According to DFT (PBEsol), intermetallic FePdNi4 (space group C2/m) has an average volume per atom of 11 Å³/atom.
At the r2SCAN meta-GGA level, SrCaCl4 (strontium calcium chloride) (space group Cmmm) shows an average volume per atom of 31 Å³/atom.
According to DFT (PBEsol), GeSi2 (space group I4_1/amd) has an average volume per atom of 21 Å³/atom.
According to PET-OMat-S (machine-learned potential), intermetallic CoPt4 (space group R-3m) has an average volume per atom of 15 Å³/atom.
At the r2SCAN meta-GGA level, La4As2TeS (space group Imma) shows an average volume per atom of 30 Å³/atom.
According to LAK, Ba2SrMg3O6 (barium strontium magnesium oxide) (space group C2) has an average volume per atom of 17 Å³/atom.
According to MACE-MPA-0 (machine-learned potential), Ca2Rh2Sb (calcium rhodium antimonide) (space group C2/c) has an average volume per atom of 22 Å³/atom.
According to SevenNet-0 (machine-learned potential), CrFeSi (chromium iron silicide) (space group F-43m) has an average volume per atom of 13 Å³/atom.
According to DFT (PBEsol), FePd6Au5 (space group Cmmm) has an average volume per atom of 15 Å³/atom.
At the DFT (PBEsol) level, In6Ga2As4SbP3 (space group Fmm2) shows an average volume per atom of 26 Å³/atom.
At the DFT (PBEsol) level, sodium cyanide phase III shows an average volume per atom of 16 Å³/atom.
At the vdW-DF3-opt2 level, zinc-blende GaN (space group F-43m) shows an average volume per atom of 12 Å³/atom. Measurements on GaN (P63mc) find a volume of 11.52 Å³/atom (diffraction).
At the PET-OMat-S (machine-learned potential) level, AgInSe2 (space group Fdd2) shows an average volume per atom of 29 Å³/atom. Experimentally, AgInSe2 (I-42d) has a volume of 27.27 Å³/atom (diffraction).
According to MACE-MPA-0 (machine-learned potential), HfZrCuSi4 (hafnium zirconium copper silicide) (space group Cmcm) has an average volume per atom of 16 Å³/atom.
According to PET-OMat-S (machine-learned potential), intermetallic NiPt7Al4 (space group Pm) has an average volume per atom of 15 Å³/atom.
According to SevenNet-l3i5 (machine-learned potential), intermetallic Au6CuSn12 (space group R-3) has an average volume per atom of 27 Å³/atom.
At the DFT (PBEsol) level, distrontium cerate (space group Pbam) shows an average volume per atom of 16 Å³/atom.
According to DFT (PBEsol), intermetallic PdAg4Sn (space group C2/m) has an average volume per atom of 17 Å³/atom.
According to r2SCAN meta-GGA, selenium (space group Pm-3m) has an average volume per atom of 22 Å³/atom. In the lab, Se (P21/c) shows a volume of 29.81 Å³/atom (299 K, diffraction).
According to EAM (force field), intermetallic WPd3 (space group I4/mmm) has an average volume per atom of 16 Å³/atom.
At the EAM (force field) level, intermetallic MoNi3 (space group P6_3/mmc) shows an average volume per atom of 12 Å³/atom. As measured, MoNi3 (Pmmn) has a volume of 11.90 Å³/atom (diffraction).
At the r2SCAN meta-GGA level, BaAuIn2Ge (barium gold indium germanide) (space group Fmm2) shows an average volume per atom of 26 Å³/atom.
According to SevenNet-0 (machine-learned potential), intermetallic IrPdZnSn (space group I-4m2) has an average volume per atom of 16 Å³/atom.
According to DFT (PBEsol), Ge5S2Se2Te (space group Cm) has an average volume per atom of 22 Å³/atom.